Calculated properties

Calculations on Sc<sub>2</sub>AsBi (space group R-3m) with vdW-DF3-opt2 (remark: doubtful: it includes the strain energy of another functional's geometry) yield a formation energy per atom of -1.07 eV per atom.
With PET-OMat-S (machine-learned potential), we obtain for Sc<sub>6</sub>Ru<sub>4</sub>FeCo (space group Pmma) (superlattice period 2 + 2) a formation energy per atom of -0.40 eV per atom.
Calculations on WRh<sub>2</sub>Ni (space group I4/mmm) with DFT (r2SCAN) yield a formation energy per atom of -0.18 eV per atom.
Calculations on Hf<sub>2</sub>Pd<sub>2</sub>Ni<sub>2</sub>ZnGa (space group P-4m2) (superlattice period 2 + 2) with MACE-MPA-0 (machine-learned potential) yield a formation energy per atom of -0.57 eV per atom.
Calculations on In<sub>3</sub>GaTe<sub>2</sub>S<sub>2</sub> (space group Pm) with DFT (r2SCAN) (remark: doubtful: it includes the strain energy of another functional's geometry) yield a formation energy per atom of -0.50 eV per atom.
With DFT (LDA), we obtain for a 2D sheet of SnHgSe<sub>2</sub> a formation energy per atom of -0.08 eV per atom.
Calculations on CoSn<sub>2</sub> (space group I4/mcm) with DFT (r2SCAN) yield a formation energy per atom of 0.11 eV per atom.
Calculations on HfZr<sub>2</sub>N (space group Cmc2<sub>1</sub>) with SevenNet-0 (machine-learned potential) yield a formation energy per atom of -0.98 eV per atom.
With LAK, we obtain for inverse Heusler Fe<sub>2</sub>CoGe (remark: doubtful: it includes the strain energy of another functional's geometry) a formation energy per atom of 0.03 eV per atom.
Calculations on HfZrNi2Ge4 (space group P4mm) with DFT (LDA) (remark: doubtful: it includes the strain energy of another functional's geometry) yield a formation energy per atom of -0.63 eV per atom.
With DFT (r2SCAN), we obtain for Hf<sub>2</sub>Ti<sub>2</sub>In (space group Pmmm) (superlattice period 1 + 1) a formation energy per atom of -0.09 eV per atom.
With hybrid DFT (HSE06), we obtain for yuanjiangite (AuSn) a formation energy per atom of -0.13 eV per atom. Experiment gives it a formation enthalpy of -30.5 kJ/mol (at 273 K, by metal solution calorimetry).
With PET-MAD-S 1.6 (machine-learned potential), we obtain for InGaBiAs (space group P-4m2) (superlattice period 2 + 2) a formation energy per atom of -0.17 eV per atom.
With PET-OMat-S (machine-learned potential), we obtain for HfTiPd<sub>6</sub> (space group P4/mmm) (superlattice period 2 + 2) a formation energy per atom of -0.76 eV per atom.
With hybrid DFT (HSE06), we obtain for CsKAu<sub>2</sub>Cl<sub>8</sub> (space group C2) (superlattice period 1 + 1) a formation energy per atom of -1.00 eV per atom.
Calculations on La<sub>2</sub>Ir<sub>3</sub>NiP<sub>4</sub> (space group P-4m2) with MACE-MPA-0 (machine-learned potential) yield a formation energy per atom of -1.01 eV per atom.